First-principles data

In experiments on NaMgAs (P4/nmm), the volume is 23.26 Å³/atom (diffraction). According to r2SCAN, NaMgAs (space group P4/nmm, #129) has an atomic volume of 22.7 Å³/atom.

According to r2SCAN, Ta₄FeGe (space group P4/mcc, #124) has a calculated E_gap of 0.00 eV.

Measurements on Ba2YNbO6 (Fm-3m) find a volume of 14.99 Å³/atom (diffraction). According to r2SCAN, Ba₂YNbO₆ (space group I4/m, #87) has an atomic volume of 15.1 Å³/atom.

According to r2SCAN, Li2CdZnP2 (space group R3m) has a ρ of 4.09 g/cm3, a decomposition energy (negative if stable) of 17 meV atom⁻¹ and an atomization energy per atom of 2.68 eV per atom.

According to HSE06, half-Heusler LiMgSb (space group F-43m, #216) has a calculated Eg (direct) of 2.51 eV.

According to r²SCAN+rVV10, KGaGe (space group P6₃/mmc, #194) has a bulk elastic modulus of 35 GPa.

According to r²SCAN+rVV10, K₂ZrF₆ (space group C2/c, #15) has a magnetization M of 0.00 μ_B/atom.

At the r²SCAN+rVV10 level, Ca₂BiCl (space group R-3m, #166) shows an atomic volume of 30.2 Å³/atom.